According to DFT-LDA, In2PAs (space group Cm) (-1% uniaxial strain along [100]) has a volume of 26.1 Å³/atom. At the DFT (PBEsol) level, Zn4InGaO7 (space group P6_3/mmc, no. 194) (remark: doubtful: it includes the strain energy of another functional's geometry) shows a formation energy of -1.62 eV/atom. In experiments on unstrained NbN (Fm-3m), the bulk modulus is 348 GPa. According to PBE+SOC, NbN (space group Fm-3m) (on the lattice of HfN) has a bulk modulus of 209 GPa. At the DFT (PBE) level, SnWO5 (space group Pm, no. 6) (+3.6% uniaxial strain parallel to [001]) shows a calculated smallest direct gap of 1.001 eV. According to PW91, CdZnTi2O6 (space group R3, no. 146) ((0001) biaxial strain, ε = +0.5%) has a calculated smallest direct gap of 3.137 eV. Experimentally, Ga (Cmce) has a highest zone-centre phonon of 246 cm⁻¹ (Raman scattering). According to SevenNet-l3i5 (machine-learned potential), Ga (space group Cmce) (remark: without LO-TO splitting) has a highest zone-center phonon of 182 cm-1. Experiment gives unstrained CsCdBr3 (P63/mmc) an optical gap of 4.1 eV (experimental value quoted from earlier work). At the DFT-LDA level, cubic perovskite caesium cadmium bromide (space group Pm-3m, no. 221) (keeping the CsGeBr3 lattice) shows a calculated smallest direct gap of 1.096 eV. At the PET-OMAD-S (machine-learned potential) level, Mg2GeSiN4 (space group P2_1, no. 4) ((010) biaxial strain, ε = +1%) shows a volume of 11.4 Å³/atom. According to MACE-MPA-0 (machine-learned potential), a sheet of calcium iodide (CaI2) has a lowest optical phonon at the zone centre (negative if imaginary) of 63.10 cm⁻¹. At the r2SCAN meta-GGA level, bismuth sodium titanate (NaBiTi2O6) (space group P4mm, no. 99) ((001) plane strained biaxially by +1.5%, remaining dimensions unchanged) (remark: doubtful) shows an electron effective mass of 0.90 m_e. At the MACE-MPA-0 (machine-learned potential) level, TiIrO4 (space group Cmmm, no. 65) (+1.5% uniaxial strain parallel to [001]) shows a volume of 11.1 Å³/atom. Experimentally, NiAl (Pm-3m) has a volume of 11.96 Å³/atom (diffraction). According to LAK, B2 NiAl (space group Pm-3m) has a volume of 12.0 Å³/atom.